How well do first-principles methods describe Na6ZnSn2 (C2/m)?

Volume: experiment: 28.26 Å³/atom (293 K, diffraction) | calculated: PET-OMat-S (machine-learned potential) 28.97 Å³/atom; GGA-PBEsol 27.53 Å³/atom; r²SCAN 27.9 Å³/atom; SevenNet-l3i5 (machine-learned potential) 29.06 Å³/atom; PET-MAD-S 1.6 (machine-learned potential) 27.59 Å³/atom; DFT-LDA 25.7 Å³/atom; optB88-vdW 28.15 Å³/atom; PET-OMAD-S (machine-learned potential) 27.73 Å³/atom; GGA-PBE 28.64 Å³/atom